Within MS2, In3P2As (I-4m2) is found to have a direction-averaged hole mass mh (harmonic mean) of 0.138 m₀.

In the lab, CrSi2 (P6422) shows a volume of 12.02 Å³/atom (diffraction). Within rSCAN, hexagonal chromium disilicide is found to have an average volume per atom of 12 Å³ per atom.

HfMn6Ge6 (P6/mmm) was studied in DFT-r2SCAN, where its net magnetic moment μ equals 1.0 μB per atom.

Sc2AlGaN4 (P3m1) (-3.6% uniaxial strain along [1-100]) was studied in PET-OMat-S (machine-learned potential), where its E_strain equals 9.187 meV per atom and its uniaxial stress (tension positive) equals -6.198 GPa.

Sn5Si3 (P-43m) was studied in PET-OMat-S (machine-learned potential) (remark: without LO-TO splitting), where its highest Γ-point phonon frequency equals 317 1/cm.

Within DFT-r2SCAN, Ta5Al2C3 (R-3m) is found to have an electronic DOS in a window of about ±0.2 eV centered on the Fermi energy of 0.166 states/eV per atom.

Within rev-vdW-DF2, ScGe2SbS5 (P3m1) (-1% biaxial strain in the (0001) plane) (remark: doubtful) is found to have a direction-averaged hole mass mh (harmonic mean) of 1.252 m₀.

Within DFT-PBEsol, a sheet of tantalum(IV) sulfide (remark: doubtful) is found to have an electronic DOS in a window of about ±0.2 eV centered on the Fermi energy of 0.491 states/eV per atom.

Within DFT-r2SCAN, Rb2WCl6 (Fm-3m) is found to have an electronic DOS in a window of about ±0.2 eV centered on the Fermi energy of 1.246 states/eV per atom, a GH of 8.15 GPa, an E_VRH of 20.91 GPa, a c11 of 23.27 GPa, a c12 of 12.51 GPa and a c44 of 10.76 GPa.

Within DFT-PBEsol, alpha-germanium(IV) nitride (+1.2% uniaxial strain along [0001]) is found to have an electron effective mass of 0.25 m₀.

Within PBE+D3(BJ), MoSeS (C2/m) (+1% biaxial strain in the (100) plane) is found to have an a of 25.42 Å, a b-axis length of 3.245 Å, a unit-cell parameter c of 5.607 Å, a ρ of 6.070 g/cm^3, a ⟨dNN⟩ of 2.446 Å and a minimum first-shell distance around Mo of 2.401 Å.

Within DFT (LDA), Ag5CuIn2 (Pmm2) (+1.8% shear strain between [100] and [001]) is found to have an electronic DOS in a window of about ±0.2 eV centered on the Fermi energy of 0.331 states/eV per atom.

YFe2B2 (I4/mmm) was studied in DFT-PBE, where its average volume per atom equals 12 Å³ per atom.

La2TiVO6 (Fm-3m) was studied in DFT-PBEsol, where its net magnetic moment μ equals 0.1 μB per atom.

A sheet of InTeI (+1.5% uniaxial strain along a shortest lattice vector) was studied in HSE06@PBE, where its E_vac − E_CBM equals 4.1 eV.

Within DFT-PBE, cesium lead triiodide (I4/mcm) is found to have a ρ of 4.712 g/cm^3, a ⟨dNN⟩ of 3.385 Å, an a of 8.850 Å, a unit-cell parameter c of 12.97 Å and an I-site bond length averaged over the 2 nearest neighbours of 3.235 Å.